Simulation summary

monoclinic Mo$_{2}$W$_{5}$Nb (space group No. 12), neutral H interstitial (H$_{\mathrm{i}}$), 24-atom host supercell by GAM → D(E) averaged from about 0.4 eV below to about 0.4 eV above E$_{F}$ 0.417 states/eV per atom
tetragonal Ga$_{2}$Au$_{2}$Ba (space group No. 129), neutral Ba vacancy defect (VBa), 40-atom host supercell by r²SCAN → mean outward relaxation of the nearest neighbours around the defect -0.068 angstrom, maximum host-atom displacement 0.197 angstrom
orthorhombic ordered Hf$_{0.75}$Zr$_{0.25}$Ru (space group No. 47), neutral Hf vacancy defect (VHf) (site 2 of 2), 32 atoms per supercell, pure elements as reference by r²SCAN+D3(BJ) → ΔE$_{f}$ 4.35 eV
tetragonal Sc$_{5}$Sb$_{4}$S (110) (space group No. 139), film thickness 8.6 Å by r²SCAN → average nearest-neighbor distance 2.760 angstrom, film thickness measured between the outermost atomic centers 6.206 angstrom, shortest interatomic distance 2.510 angstrom
monoclinic ZrCu$_{2}$S$_{3}$ (space group No. 11) by r²SCAN+D3(BJ)-ATM+SOC (remark: doubtful) → directionally averaged hole effective mass (harmonic mean) 1.108 mₑ
rhombohedral Sn$_{2}$Ge$_{3}$Se$_{2}$Te$_{3}$ (11$\bar{2}$0) (space group No. 160), film thickness 6.3 Å by PBEsol → electron affinity χ 4.26 eV
orthorhombic Sc$_{5}$PBiAs$_{3}$ (space group No. 44) by r²SCAN → heat of formation -1.43 eV/atom
tetragonal ZnRh$_{3}$Cr$_{2}$ (space group No. 123) by PBEsol (remark: without LO-TO splitting) → highest phonon wavenumber at q = 0 (without LO–TO splitting) 263 1/cm
CoPtNi3 (space group R3m) by r²SCAN → magnetization M 0.87 μB/atom
orthorhombic Ca$_{2}$SnO$_{4}$ (calcium orthostannate) (space group No. 55), As substituting for Sn (AsSn), 1 out of 4 by vdW-DF3-opt2 (remark: doubtful: it includes the strain energy of another functional's geometry) → substitution energy 2.58 eV
tetragonal ZnPd$_{4}$Ti$_{4}$ (space group No. 139), neutral Pd vacancy defect (VPd), 27-atom host supercell by optB88-vdW → D(E) averaged from about 0.4 eV below to about 0.4 eV above E$_{F}$ 1.009 states/eV per atom
orthorhombic ordered Ba$_{0.5}$Ca$_{1.5}$Ge (010) (space group No. 26), film thickness 9.0 Å by LDA (remark: doubtful: it includes the strain energy of another functional's geometry) → γ$_{surf}$ 0.82 J/m2
orthorhombic Ti$_{3}$GeO$_{8}$ (space group No. 65), neutral Ti vacancy defect (VTi) (site 2 of 2), 24-atom host supercell by TM → total spin magnetic moment of the cell 3.961 μB, largest atomic spin magnetic moment 0.701 μB
tetragonal PdNb (space group No. 123) by BLYP → D(E) averaged from about 0.2 eV below to about 0.2 eV above E$_{F}$ 0.837 states/eV per atom, mean carrier speed at the Fermi energy 4.942 10⁵ m/s
rhombohedral AuRh$_{4}$Ti$_{3}$ (10$\bar{1}$0) (space group No. 166), film thickness 6.3 Å by WC → work function 3.87 eV
Ba2SrCaSe4 (space group P2/m) by HSE06 → heat of formation -2.24 eV/atom
tetragonal ordered In$_{0.4}$Al$_{0.6}$P (space group No. 119), neutral In-on-Al antisite defect (InAl) (site 2 of 2), 30 atoms per supercell, pure elements as reference by PBEsol → ΔE$_{f}$ 0.70 eV
orthorhombic Nb$_{2}$TaN$_{3}$ (space group No. 44), W substituting for Nb (WNb) (site 2 of 2), 1 out of 8 by HSE06 → D(E) averaged from about 0.4 eV below to about 0.4 eV above E$_{F}$ 0.080 states/eV per atom
hexagonal GaZr$_{4}$PN$_{2}$ (space group No. 187) by PBEsol → D(E) averaged from about 0.4 eV below to about 0.4 eV above E$_{F}$ 0.295 states/eV per atom
tetragonal InNi$_{5}$P (space group No. 123), neutral In vacancy defect (VIn), 28-atom host supercell by LDA (VWN) → D(E) averaged from about 0.4 eV below to about 0.4 eV above E$_{F}$ 0.957 states/eV per atom
monoclinic Tl$_{5}$LaTe$_{4}$ (010) (space group No. 12), film thickness 9.2 Å by PBEsol → electron affinity χ 3.34 eV
orthorhombic PrGeSi (space group No. 74) by PET-OMat-S (machine-learned potential) → heat of formation -0.60 eV/atom
tetragonal Al$_{2}$SrTe$_{4}$ (space group No. 97), neutral Te vacancy defect (VTe), 28 atoms per supercell, pure elements as reference by MACE-MPA-0 (machine-learned potential) → ΔE$_{f}$ 2.70 eV
K2TaNbO6 (space group Cm), Ti substituting for Nb, 1 in 4 by PBEsol → substitution energy 1.38 eV
tetragonal Zn$_{5}$MgO$_{6}$ (space group No. 115), neutral H interstitial (H$_{\mathrm{i}}$), 48-atom host supercell by r²SCAN → calculated width of the largest electronic gap close to E$_{F}$ 1.387 eV, calculated HOMO-LUMO energy gap ΔE$_{HL}$ 0.000 eV
MgScAu2 (space group Fm-3m), (110) surface, 14.0 Å film by HSE12s → D(E) averaged from about 0.2 eV below to about 0.2 eV above E$_{F}$ 0.470 states/eV per atom
Mn2Ga3 (space group P4/m) by HSE06 (remark: doubtful: it includes the strain energy of another functional's geometry) → heat of formation -0.03 eV/atom
monoclinic LiCoPO$_{4}$ (lithium cobalt phosphate) (space group No. 15) by HSE06 → calculated width of the largest electronic gap close to E$_{F}$ 4.410 eV, calculated HOMO-LUMO energy gap ΔE$_{HL}$ 4.410 eV, largest atomic spin magnetic moment 2.704 μB [experiment: LiCoPO4 (Pnma): optical gap = 4.6 eV (powder, main absorption edge in diffuse reflectance); LiCoPO4 (olivine, Pnma): ordered moment = 3.35 μB (for Co)]
SrRu2Ge2 (space group Fddd) by r²SCAN+SOC → heat of formation -0.55 eV/atom
monoclinic Cd$_{6}$SSe$_{4}$Te (space group No. 8), neutral Cd vacancy defect (VCd) (site 5 of 6), 36-atom host supercell by r²SCAN → mean outward relaxation of the nearest neighbours around the defect -0.176 angstrom, maximum host-atom displacement 0.201 angstrom
hexagonal ordered Hf$_{0.75}$Zr$_{0.25}$N (space group No. 187), neutral Hf vacancy defect (VHf) (site 2 of 2), 32 atoms per supercell, pure elements as reference by BEEF-vdW (remark: doubtful: it includes the strain energy of another functional's geometry) → ΔE$_{f}$ 3.52 eV
tetragonal Ti$_{4}$O$_{5}$ (space group No. 87) by GFN1-xTB (tight binding) → D(E) averaged from about 0.4 eV below to about 0.4 eV above E$_{F}$ 2.185 states/eV per atom